Simulation summary

Calculations on MgTa2O6 [P42/mnm] with r2SCAN+D3 (remark: of the electrons alone, at long wavelengths) yield a refr. index of 2.16 and a birefringence Δn of 0.0983. When it is measured, the refractive index is 2.18 (along c, direct focusing in a polarizing microscope).

Calculations on cristobalite-type BPO4 [I-4] (on the r2SCAN structure) with HSE06 (remark: on the structure from r²SCAN, of the electrons alone, at long wavelengths) yield a refr. index of 1.58 and a birefringence Δn of 0.00603. In experiments on it, the refractive index is 1.597 (high-cristobalite type, at 589 nm, mean index) and the size of the birefringence is 0.0052 (at 1014 nm).

Calculations on orthorhombic BaTi4O9 [No. 59] (r2SCAN+rVV10 optimized structure) with r2SCAN (remark: of the electrons alone, at long wavelengths) yield a refr. index of 2.28 and a birefringence Δn of 0.0775. In experiments on BaTi4O9 (Pmmn), the refractive index is 2.44 (orthorhombic, at 589 nm, greatest principal value).

Calculations on CdCl2-type NiCl2 [No. 166] (at the r2SCAN+U+rVV10 geometry) with r2SCAN+U+rVV10 with independent particles and HSE06's gap, at 589 nm yield a refr. index of 1.97 and a birefringence Δn of 0.0770.